Computed values

formula; symmetry; system; method; remark; result; observed
calcium cyanamide; R-3m; -0.75% (0001) biaxial strain; PBEsol; -; strain along the (0001) plane normal 0.404 %; -
Ta2RuAl; I4/mmm; -; PBEsol; -; enthalpy of formation -0.2 eV/atom; -
GaBP2; P-4m2; at 4.5 GPa; GW (G0W0@PBE); -; computed minimum direct band gap 1.354 eV; -
B1 lead selenide; -; uniaxial strain ε = +3% along [001]; PBEsol; -; V/N 29 Å3/atom; unstrained PbSe (Fm-3m): volume = 28.45 Å³/atom (120 K, diffraction)
2H-SnS2; P-3m1; -2% biaxial strain in the (0001) plane; PBE+rVV10L; -; computed minimum direct band gap 1.807 eV; unstrained SnS2 (CdI2 type, P-3m1): smallest direct gap = 2.88 eV (single crystal, forbidden direct transitions, optical absorption)
NaCl-type tin antimonide; -; -; PW91; -; V/N 30 Å3/atom; volume = 28.79 Å³/atom (diffraction)
rock-salt LaTe; Fm-3m; -1.5% biaxial strain in the (111) plane; PBEsol; -; "unit cell dimension a 6.379 Å; density 6.825 g/cm^3; ⟨dNN⟩ 3.190 Å; shortest La–neighbor distance in the first coordination shell 3.190 Å; maximum first-shell La–neighbour separation r_max 3.190 Å; strain along the (111) plane normal 2.410 %"; "unstrained LaTe (Fm-3m): a = 6.436 Å (diffraction); unstrained LaTe (cubic, Fm-3m): density = 6.68 g/cm³ (theoretical density)"
antifluorite rubidium sulfide; Fm-3m; -; r2SCAN; -; V/N 39 Å3/atom; volume = 37.31 Å³/atom (diffraction)
3C-SiC; F-43m; -0.5% biaxial strain in the (001) plane; PET-MAD-S 1.6 (machine-learned potential); -; "lattice thermal conductivity at room temperature, averaged over x, y and z 497.6 W m⁻¹ K⁻¹; lattice contribution to the thermal conductivity normal to the c axis at room temperature 491.2 W m⁻¹ K⁻¹; c-axis lattice thermal conductivity at room temperature 510.3 W m⁻¹ K⁻¹; directionally averaged lattice thermal conductivity at room temperature without isotope scattering 566.9 W m⁻¹ K⁻¹"; "unstrained SiC (3C, F-43m): thermal conductivity = 5 W/(cm K) (298 K); unstrained SiC (β (3C), F-43m): thermal conductivity = 490 W/(m K) (single crystal, 300 K); unstrained SiC (β, F-43m): thermal conductivity = 4.9 W/(cm K)"
Nb2CN; P4/mmm; -; LDA; doubtful; elastic constant C13 140.6 GPa; -
Cd2SSe; P-4m2; (001) plane strained biaxially by -2.4%, remaining dimensions unchanged; PBE; -; electron band mass 0.09 m0; -
rock-salt scandium phosphide; -; -; r2SCAN; -; room-temperature resistivity 16 μΩ cm; -
Ni3AgIn2; P-6m2; -; PBEsol; -; room-temperature resistivity 13 μΩ cm; -
GeC; R-3m; -; PBEsol; -; "elastic constant C33 419.4 GPa; elastic constant C44 97.75 GPa; Poisson's ratio νH in the Hill approximation 0.180; polycrystalline longitudinal sound velocity 7.711 km/s; transverse elastic wave velocity in the polycrystal 4.818 km/s; Debye temperature from elastic constants 685.4 K"; -
rock-salt CsCl; Fm-3m; -; PBEsol; -; "density 3.404 g/cm^3; ⟨dNN⟩ 3.450 Å; unit cell dimension a 6.900 Å; closest interatomic contact involving cesium 3.450 Å"; density = 3.23 g/cm³ (halite type, high-temperature phase), a = 7.1 Å (β (B1), above 730 K)
rock-salt yttrium monosulfide; -; uniaxial strain ε = +2% along [110]; PBEsol; doubtful; room-temperature resistivity 20 μΩ cm; -
anatase titanium dioxide; -; -; PET-OMAD-S (machine-learned potential); -; "GH 53.91 GPa; Young's modulus (Voigt–Reuss–Hill average) 147.8 GPa; Poisson's ratio νH in the Hill approximation 0.371; polycrystalline longitudinal sound velocity 8.185 km/s; transverse elastic wave velocity in the polycrystal 3.711 km/s; Debye temperature from elastic constants 555.3 K"; "TiO2 (phase not stated): shear modulus = 115 GPa, Young's modulus = 290 GPa (ceramic); TiO2 (rutile, P42/mnm): Poisson's ratio = 0.27 (ceramic, fully dense), longitudinal speed of sound = 9.15 km/s (polycrystal), transverse speed of sound = 5.138 km/s (single crystal, 298 K, Hill average from single-crystal constants, ultrasonic pulse), Debye temperature = 726 K"
RbNa3Br4; Pm-3m; -; PBEsol; -; V/N 31 Å3/atom; -
PdNiSn2; P-3m1; -; PBEsol; -; room-temperature resistivity 8 μΩ cm; -
GaAlN2; R3m; at p = 4.5 GPa; GLLB-SC; -; directionally averaged hole effective mass (harmonic mean) 0.582 m0; -
AuCu3-type LaPd3; -; -; PBEsol; -; V/N 18 Å3/atom; volume = 18.98 Å³/atom (diffraction)
TaIrNiAl; P4mm; -; r2SCAN; -; Debye temperature from elastic constants 397.6 K; -
K4ZnAs2; R-3m; at p = 0.5 GPa; PBEsol; -; computed band gap 0.8 eV; -
HfSnSe4; I-4; -; PET-OMAD-S (machine-learned potential); -; incompressibility 13 GPa; -